Computed values

- Ga2AlN3 in Cmc21: hybrid DFT (HSE06) theoretical band gap 3.86 eV; vs lab value: Ga2AlN3 (alloy, P63mc): band gap 4.09 eV (film, photoluminescence peak)
- orthorhombic Ti$_8$Al in Cmcm, spin-orbit: if heavy: DFT (r2SCAN) resistivity at 300 K of a square wire 8 nm wide in r2SCAN, with any correction for spin-orbit coupling 102.3 μΩ cm
- CaCuIn2 in Cmcm: DFT (r2SCAN) energy of formation -0.41 eV/atom
- chalcopyrite copper aluminium disulphide: AMSET without the carriers' screening of phonons (r2SCAN's bands fitted to HSE06's, with spin-orbit coupling) mobility of holes at 600 K by AMSET 7 cm²/(V s), peak power factor with holes at 600 K by AMSET 13.9 μW/(cm K²), Seebeck coefficient with 10¹⁹ holes per cm³ at 600 K by AMSET 502 μV/K, peak figure of merit with holes at 600 K for an assumed lattice 0.50, mobility of holes at 600 K by AMSET along the second-best axis 6 cm²/(V s), rate at which polar phonons scatter holes in the pure crystal at 600 K 136.6 per ps
- Sc4Rh7As6 in Im-3m: DFT (r2SCAN) phonon-limited resistivity at 300 K along the best direction in r2SCAN, with any correction for spin-orbit coupling 62.72 μΩ cm
- (11$\bar{2}$3) rhombohedral diarsenic pentasulfide surface in R3c: DFT (r2SCAN) surface energy 0.03 J/m2
- cubic Ra$_3$WO$_6$ in Fm$\bar{3}$m: DFT (r2SCAN) volume 18.4 Å³/atom
- Zn2Sn2AsP3 in C2: r2SCANh energy of formation -0.28 eV/atom
- monoclinic Mg$_3$Hg$_2$Se$_5$ in C2: r2SCANh energy of formation -1.01 eV/atom
- monoclinic Cu$_2$VO$_3$(AsO$_4$) in Cc: r2SCAN+U strength of the strongest infrared line 2079 km/mol per formula unit, strength per volume of all the infrared lines 59.20 km/mol per Å³, share of the strongest infrared line in the strength of all 24 %, highest vibration at Γ, without the longitudinal shift 996 cm⁻¹
- Y3SiN2 in Pmma, no spin: DFT (r2SCAN) volume 17.6 Å³/atom
- rhombohedral HgZnS$_2$ in R3m: r2SCAN+rVV10 energy of formation -0.55 eV/atom
- hexagonal Zr$_5$Pb$_3$Sn in P6$_3$/mcm: DFT (r2SCAN) phonon-limited resistivity at 300 K 49.6 μΩ cm
- cubic perovskite strontium cobaltate in Pm$\bar{3}$m: DFT (r2SCAN) bulk modulus 157 GPa
- orthorhombic Tm$_4$Bi$_3$Te in Cmmm, gap: HSE06: r2SCAN+rVV10, with independent particles thickness for an optical density of 3 at 193 nm 51 nm, film's refractive index n at 193 nm 1.64, film's extinction coefficient k at 193 nm 2.10
- LiCo6Ge6 in P6/mmm: DFT (r2SCAN) largest atomic moment 0.93 μB, magnetisation 0.09 T, size of the spin polarisation at Fermi level 10 %, lead of parallel spins over the best other order -8 meV per magnetic atom
- chalcopyrite BeGeAs$_2$: DD-RSH-CAM with spin-orbit coupling theoretical band gap 1.17 eV
- monoclinic Cu$_2$Ga$_2$Te$_3$S in C2: hybrid DFT (HSE06) theoretical band gap 1.48 eV
- (001) orthorhombic Na$_2$PdSe$_2$ surface in Cmc2$_1$: r2SCAN+rVV10 surface energy 0.34 J/m2
- (02$\bar{2}$1) trigonal CoPdSb$_2$ surface in P$\bar{3}$m1: r2SCAN+rVV10 surface energy 1.27 J/m2
- ilmenite-type lithium metaarsenate in R$\bar{3}$, temperature: 300, mass of: Li, mass: 39.1: Boltzmann equation in r2SCAN, with Li's mass set to 39.1 mean lattice thermal conductivity at 300 K by the Boltzmann equation in r2SCAN, with one element's mass changed 11.05 W/(m K), lattice thermal conductivity in its best direction at 300 K by the Boltzmann equation in r2SCAN, with one element's mass changed 14.60 W/(m K), lattice thermal conductivity in its worst direction at 300 K by the Boltzmann equation in r2SCAN, with one element's mass changed 3.94 W/(m K), ratio of the best direction's lattice thermal conductivity to the worst's at 300 K by the Boltzmann equation in r2SCAN, with one element's mass changed 3.70, mean lattice thermal conductivity with one isotope of each element at 300 K by the Boltzmann equation in r2SCAN, with one element's mass changed 11.25 W/(m K), mean width of the phonons, as a share of their frequency, at 300 K by the Boltzmann equation in r2SCAN, with one element's mass changed 1.69 %
- orthorhombic SrW$_2$O$_6$ in Pnma: hybrid DFT (HSE06) energy of formation -2.33 eV/atom
- cubic Zn$_4$Te$_3$Se in P$\bar{4}$3m: r2SCAN+rVV10 shear modulus 26 GPa, Young's modulus 68 GPa
- monoclinic dichromium pentafluoride in C2/c: r2SCAN+U+rVV10 theoretical least direct gap 1.20 eV